First-principles data

| crystal | space group | case | method | remark | result | measured |
|---|---|---|---|---|---|---|
| rutile vanadium(IV) oxide | - | - | r2SCAN | doubtful: it includes the strain energy of another functional's geometry | formation energy -2.6 eV/atom | formation enthalpy = -2.46 eV/atom (tetragonal) |
| SnAuPtGe$_{7}$ | P1 | - | PBEsol | - | formation energy -0.1 eV/atom | - |
| GeSc2Te4 | I-4m2 | (100) surface, 8.9 Å film | PBEsol | - | ionization potential (IP) 4.8 eV | - |
| (100) AlNiCo$_{2}$ surface | I4/mmm | 5.3 Å film | SevenNet-0 (machine-learned potential) | - | surface energy per unit area 2.1 J m-2 | - |
| β-cristobalite silicon(IV) oxide | I$\bar{4}$2d | - | PBEsol | - | calculated bandgap 5.8 eV | SiO2 (amorphous, fused silica): band gap = 9.0 eV (298 K) |
| (11$\bar{2}$0) Al$_{2}$CaSi$_{2}$ surface | P$\bar{3}$m1 | 4.1 Å film | PBEsol | - | average distance from each atom to its closest neighbor 2.562 Å; distance between the top and bottom atomic planes of the slab 2.433 Å; minimum nearest-neighbour distance 2.463 Å | - |
| TiSiGe | P2/c | neutral antisite Ti on the Si sublattice, 24-atom cell, from the pure elements | PBE | doubtful: it includes the strain energy of another functional's geometry | E$_{f}$ 0.8 eV | - |
| BAs (boron monoarsenide) | P$\bar{6}$m2 | As-site Ge (site 1 of 2), 5.56% Ge | LDA | - | calculated electronic gap between occupied and empty levels 0.000 eV | - |
| C | I41/amd | neutral O interstitial, under -1% of biaxial strain in the (001) plane, 32-atom cell | PBEsol | - | maximum atomic displacement in the host lattice 0.400 Å | - |
| rock-salt HfN | Fm-3m | neutral C interstitial, 32-atom cell, N-rich | PET-OMAD-S (machine-learned potential) | - | E$_{f}$ 4.5 eV | - |
| Sb$_{2}$Te$_{3}$ (diantimony tritelluride) | R$\bar{3}$m | free-standing 2D crystal, 3 layers | LAK | - | E$_{vac}$ − E$_{CBM}$ 4.1 eV | - |
| bcc elemental iron | Im$\bar{3}$m | - | PBEsol | - | mean density of states in a window of roughly ±0.4 eV centred on E$_{F}$ 0.924 states/eV per atom; spin polarization around the Fermi energy 35.38 %; maximum site-projected spin moment 2.122 Bohr magnetons | ordered moment = 2.2 μB (bcc, for Fe, 0 K, neutron diffraction) |
| (100) LiAgS surface | Cmcm | 4.5 Å film | PBE | - | surface energy per unit area 0.4 J m-2 | - |
| (110) antifluorite dilithium selenide surface | Fm$\bar{3}$m | 12.8 Å film | RPBE | - | ionization potential (IP) 5.0 eV | - |
| CuCo | P$\bar{6}$m2 | - | MEAM (force field) | without LO-TO splitting | highest phonon wavenumber at q = 0 (without LO–TO splitting) 230 cm⁻¹ | - |
| PbTe | Fm-3m | (110) surface, 4.5 Å film | PBE | - | ionization potential (IP) 4.6 eV | PbTe (Fm-3m): ionisation energy = 5 eV (photoemission threshold) |
| Ag3NO4 | P-43n | - | PBE | doubtful | mean density of states in a window of roughly ±0.4 eV centred on E$_{F}$ 0.065 states/eV per atom | - |
| TiN (titanium(III) nitride) | I4/mmm | neutral Ti vacancy defect, under +0.75% of biaxial strain in the (001) plane, 54-atom cell | r2SCAN | doubtful | mean density of states in a window of roughly ±0.4 eV centred on E$_{F}$ 0.362 states/eV per atom | - |
| ZrHf$_{2}$S$_{6}$ | C2/m | - | SevenNet-l3i5+D3(BJ) (machine-learned potential) | - | Hill shear modulus 27.91 GPa; Young's modulus (Voigt–Reuss–Hill average) 69.27 GPa | - |
| Cd$_{3}$Sc | - | (0001)-oriented film, about 7 Å thick, with Mg for the outermost Cd | PBE | - | average distance from each atom to its closest neighbor 3.074 Å; thickness excluding van der Waals radii 5.200 Å; nearest-neighbour distance from a substitution site to the rest of the slab 3.159 Å | - |
| CuPt-ordered AlInP$_{2}$ | - | In-site Sn, 1 in 13 | r2SCAN | - | calculated width of the largest electronic gap close to E$_{F}$ 1.609 eV; calculated electronic gap between occupied and empty levels 0.000 eV | Al0.5In0.5P (alloy, F-43m): smallest direct gap = 2.69 eV (film, 5 K) |
| Ti4Mo4C5 | Cm | - | PBE | - | lattice constant a 10.41 Å; cell length b 6.093 Å; unit-cell parameter c 6.049 Å | - |
| Mo2S2SeTe | P3m1 | - | LDA | - | calculated width of the largest electronic gap close to E$_{F}$ 0.311 eV; calculated electronic gap between occupied and empty levels 0.311 eV | - |
| hausmannite (manganomanganic oxide) | - | Mn-site Zn (site 1 of 2), 16.7% Zn | TASK | not the ground state | total magnetization of the cell 21 Bohr magnetons; maximum site-projected spin moment 4.434 Bohr magnetons | - |